compound  symmetry  functional  volume per atom [Å³ per atom]  observed
monoclinic ordered RuSe1.5S0.5  P21, No. 4  r²SCAN+rVV10  16.9  -
monoclinic Cs4CrAgAs3  Pm, No. 6  r²SCAN+rVV10  34.9  -
monoclinic KGaSnSe4  P2, No. 3  r2SCAN  31.4  -
triclinic (SOCl2)2(Cl2)  P-1, No. 2  r²SCAN+D4  25.4  -
LiOH  P1  r2SCAN  7.7  LiOH (P4/nmm): volume 9.08 Å³/atom (diffraction)
RbPdTe  P4/nmm  r²SCAN+rVV10  29.6  -
BaPbSi2O6  Cmcm  r2SCAN  15.7  volume 15.51 Å³/atom (296 K, diffraction)
NiCoF6  P21/c  r²SCAN+U  11.2  -